compound	space group	case	expt.	theory	remark	result
LaYSbTe	R3m, no. 160	-	-	HSE06	-	calculated band gap 0.00 eV
ordered ZnS₀.₂₅Se₀.₂₅Te₀.₅	I-42m, no. 121	-	-	HSE06	-	volume per atom 25.1 Å3/atom
Ca₂Rh₃As	R-3m, no. 166	-	-	LDA	-	average DOS within approximately ±0.2 eV of the Fermi level 0.517 states/eV per atom
RuRhAu₂	I-4m2, no. 119	-	-	r2SCAN	without LO-TO splitting	top zone-centre optical mode 194 cm-1
A15 Ti₃Pd	-	-	-	PET-OMAD-S (machine-learned potential)	-	vL (polycrystal) 5.557 km s⁻¹; transverse sound velocity vt of the polycrystalline aggregate 2.872 km s⁻¹; Debye temperature derived from elastic moduli 383.4 K
Hf2TaSe3Te3	P3m1	-3% biaxial strain in the (0001) plane	-	r2SCAN+D3(BJ)	-	volume per atom 25.4 Å3/atom
SrMgS2O8	P-3m1	-	-	PBEsol	-	calculated band gap 5.74 eV
Sc₄Ga₃N₇	R-3m, no. 166	-	-	DD-PBE0+SOC	-	calculated band gap 1.09 eV
MoN	R3m	-	MoN (P63mc): volume 10.01 Å³/atom (diffraction)	CHGNet 0.3.0 (machine-learned potential)	-	volume per atom 10.2 Å3/atom
TiRhAg₂	I4/mmm, no. 139	at 4.5 GPa	-	PBEsol+SOC	-	average DOS within approximately ±0.2 eV of the Fermi level 0.412 states/eV per atom; Fermi velocity averaged over the Fermi surface 4.073 10⁵ m/s
Ag₃TiF₇	Cm, no. 8	-	-	PBEsol	-	volume per atom 13.5 Å3/atom
RbCuS	P6₃/mmc, no. 194	-	-	LDA	-	lowest ω_opt(Γ) (< 0 if imaginary) 67.20 cm-1